First-principles data

Q: What does DFT (r2SCAN) give for CoFeGdNi₃ in Amm2?
A: The atomic volume is 13.9 Å3/atom.

Task: estimate the DFT (r2SCAN) result for CoCuNi₂ in R-3m.
Answer: atomic volume 10.8 Å3/atom

Q: What does DFT (r2SCAN) give for osmium trioxide in Pm-3m?
A: The atomic volume is 13.0 Å3/atom.

Q: What does DFT (r2SCAN) give for Ca₂InRh₃ in P6₃/mmc?
A: The atomic volume is 19.1 Å3/atom.

Task: estimate the DFT (r2SCAN) result for BC₁₆NSi₁₈ in Pm.
Answer: atomic volume 10.4 Å3/atom

Q: What does DFT (r2SCAN) give for Cu₃Ge₂Sb in P6₃/mmc?
A: The atomic volume is 16.7 Å3/atom.

Q: What does DFT (r2SCAN) give for Co₄Zn₉ in I-43m?
A: The atomic volume is 13.0 Å3/atom.

Task: estimate the r2SCAN+rVV10 result for AsSSi in P-1.
Answer: atomic volume 23.2 Å3/atom

Q: What does r2SCAN+rVV10 give for Ta3W4GeSi13 in C2?
A: The atomic volume is 13.8 Å3/atom.

Q: What does DFT (r2SCAN) give for MgZnBe2Te4 in I-4?
A: The atomic volume is 26.6 Å3/atom.

Measurements on BiB3O6 (C2) find a volume of 11.13 Å³/atom (diffraction).
Q: What does DFT (r2SCAN) give for beta-bismuth triborate (spin polarisation off)?
A: The atomic volume is 10.8 Å3/atom.

Task: estimate the DFT (r2SCAN) result for BaLa₃LuO₁₃Si₃ in P6₃.
Answer: atomic volume 13.9 Å3/atom